Compound  Space group  Case  Method  Volume [Å³/atom]  lab value
ordered Hf0.5Zr0.5O2  Pmmn  under biaxial strain of -0.8% in the (001) plane  DFT (LDA)  10.5  -
NiSi2 (nickel disilicide)  P-3m1  -  DFT (PBEsol)  12.4  NiSi2 (Fm-3m): volume 13.17 Å³/atom (diffraction)
ordered Hf0.5Zr0.5  Pm-3m  -  DFT (r2SCAN)  22.5  -
VCoSi  F-43m  +3% uniaxial strain parallel to [001]  DFT (PBE)  13.4  unstrained VCoSi (Pnma): volume 12.23 Å³/atom (293 K, diffraction)
cubic perovskite BaMoO3  -  -  WC  13.1  -
ordered In0.5Ga0.5As0.5Sb0.5  Pmm2  -  DFT (PBEsol)  28.4  -
SbPO5  C2/c  -  DFT (LDA)  12.3  volume 12.35 Å³/atom (diffraction)
TiNbRu2  Fm-3m  -  DFT (PBE)  15.3  -
Li4Co3OF8  Cm  under biaxial strain of -1% in the (100) plane  SevenNet-0 (machine-learned potential)  9.9  -
RuNbO4  Cmmm  +1.2% uniaxial strain parallel to [010]  MACE-MPA-0 (machine-learned potential)  11.8  -
Hf2ZrNbO8  P-4m2  under biaxial strain of -0.5% in the (110) plane  PET-OMAD-S (machine-learned potential)  10.7  -
ordered Ca0.5Sr0.5TiO3  Amm2  -  revPBE  12.3  -